Calculated properties

Within DFT (PBEsol), the (110) surface of hawleyite (CdS) (6.2-Å-thick slab) is found to have a valence band maximum below the vacuum level of 5.86 eV. In experiments on CdS (phase not stated), the ionisation energy is 6.7 eV (single crystal, (110) face, 1x1 surface).
The (010) surface of Al3BP4 in Cm (3.7-Å-thick slab) was studied in PBE0@PBE, where its valence band maximum below the vacuum level equals 6.61 eV.
The (110) surface of dreyerite (BiVO4) (10.5-Å-thick slab) was studied in r2SCAN meta-GGA, where its valence band maximum below the vacuum level equals 7.99 eV.
Within DFT (PBE), a 2D form of ZrPtS2Se2 (remark: doubtful) is found to have a valence band maximum below the vacuum level of 5.61 eV.
The (11-20) surface of ordered In0.5Ga0.5N in P3m1 (8.4-Å-thick slab) was studied in PBE+D3(BJ), where its valence band maximum below the vacuum level equals 5.26 eV.
Within PBE+D3, the (0001) surface of alpha-quartz GeO2 (9.5-Å-thick slab) is found to have a valence band maximum below the vacuum level of 8.09 eV.
The (11-20) surface of InAl2AsSb2 in P3m1 (4.4 Å film) was studied in WC, where its valence band maximum below the vacuum level equals 5.22 eV.
Within DFT (PBE), the (11-20) surface of InGa2Al2Sb5 in R3m (8.9-Å-thick slab) is found to have a valence band maximum below the vacuum level of 4.68 eV.
A 2D form of rhombohedral MoS2 (2 monolayers) was studied in PBE+D2 (remark: doubtful), where its valence band maximum below the vacuum level equals 5.35 eV. Experiment gives MoS2 (2H monolayer, P63/mmc) an ionisation energy of 6.02 eV (monolayer, UPS).
The (10-10) surface of hexagonal-diamond Ge (6.9 Å film with H-terminated surfaces) was studied in DFT (PBEsol), where its valence band maximum below the vacuum level equals 4.41 eV.
A 2D form of BiSb3STe5 in Cm (1L nanosheet) was studied in PBE+D3(BJ) (remark: doubtful), where its valence band maximum below the vacuum level equals 4.49 eV.
Within HSE06 hybrid DFT, the (110) surface of Nowotny–Juza LiCdAs (8.9-Å-thick slab) is found to have a valence band maximum below the vacuum level of 4.60 eV.
Within PBE+D3(BJ), a sheet of gamma-GaSe in R3m (3 layers) is found to have a valence band maximum below the vacuum level of 5.32 eV. Measurements on GaSe (P-6m2) find an ionisation energy of 5.4 eV (ultraviolet photoemission in ultrahigh vacuum).
The (100) surface of rutile SnO2 (7.2-Å-thick slab) was studied in PBE+D3(BJ), where its valence band maximum below the vacuum level equals 7.76 eV. Experimentally, SnO2 (rutile, P42/mnm) has an ionisation energy of 8.5 eV.
The (010) surface of InGaAlAs3 in Imm2 (10.4-Å-thick slab) was studied in DFT (PBEsol), where its valence band maximum below the vacuum level equals 4.99 eV.
The (110) surface of γ-CuBr in F-43m (8.1-Å-thick slab) was studied in r2SCAN meta-GGA, where its valence band maximum below the vacuum level equals 5.24 eV.
The (010) surface of orthorhombic LaTaO4 (22.5-Å-thick slab) was studied in DFT (PBE), where its valence band maximum below the vacuum level equals 6.11 eV.
A thin (010)-oriented layer of Sc2In3AlN6 (approximately 10 Å thick, indexed in the unit cell of the ordered structure) was studied in HSE03, where its valence band maximum below the vacuum level equals 4.32 eV.
The (100) surface of InGaAl2N4 in I-4 (6.9 Å film) was studied in DFT (PBE), where its valence band maximum below the vacuum level equals 4.77 eV.
Within PBE+D3(BJ), a 2D form of CdTeMoO6 in P-42_1m (2 monolayers) is found to have a valence band maximum below the vacuum level of 8.04 eV.
The (100) surface of MgSiO3 in C2/m (15.5 Å film) was studied in DFT (PBEsol), where its valence band maximum below the vacuum level equals 6.55 eV.
Within PBE+D3, the (001) surface of rock-salt AgCl (10.9-Å-thick slab) is found to have a valence band maximum below the vacuum level of 5.41 eV. When AgCl (Fm-3m) is measured, the ionisation energy is 6 eV (photoemission threshold).
The (110) surface of CdGeP2 chalcopyrite (4.0-Å-thick slab) was studied in r2SCAN meta-GGA, where its valence band maximum below the vacuum level equals 5.82 eV.
The (11-20) surface of NaLuS2 in R-3m (3.8-Å-thick slab) was studied in DFT-LDA, where its valence band maximum below the vacuum level equals 5.94 eV.
The (110) surface of rock-salt LiCl in Fm-3m (9.0 Å film) was studied in DFT-LDA, where its valence band maximum below the vacuum level equals 6.71 eV.
A 2D form of alpha-GeSe (2 monolayers) was studied in PBE0@PBE, where its valence band maximum below the vacuum level equals 5.21 eV. Measurements on GeSe (orthorhombic layered, Pnma) find an ionisation energy of 5.48 eV (XPS).
The (110) surface of rock-salt BaO in Fm-3m (7.8-Å-thick slab) was studied in AM05, where its valence band maximum below the vacuum level equals 2.08 eV. Measurements on BaO (Fm-3m) find an ionisation energy of 5 eV (photoemission threshold).
A 2D form of CdCl2 was studied in r2SCAN meta-GGA, where its valence band maximum below the vacuum level equals 8.38 eV.
The (0001) surface of low quartz (SiO2) (9.1-Å-thick slab) was studied in HSE06 hybrid DFT, where its valence band maximum below the vacuum level equals 9.55 eV. When SiO2 (amorphous) is measured, the ionisation energy is 9.4 eV.
A 2D form of BP in P6_3/mmc (1L nanosheet) was studied in HSE06 hybrid DFT, where its valence band maximum below the vacuum level equals 5.43 eV.
Within DFT (PBEsol), the (0001) surface of InGaO3 in R-3 (14.1-Å-thick slab) is found to have a valence band maximum below the vacuum level of 6.22 eV.
The (010) surface of ordered Ge0.5Si0.5O2 in Cmmm (6.1-Å-thick slab) was studied in DFT (PBEsol), where its valence band maximum below the vacuum level equals 8.00 eV.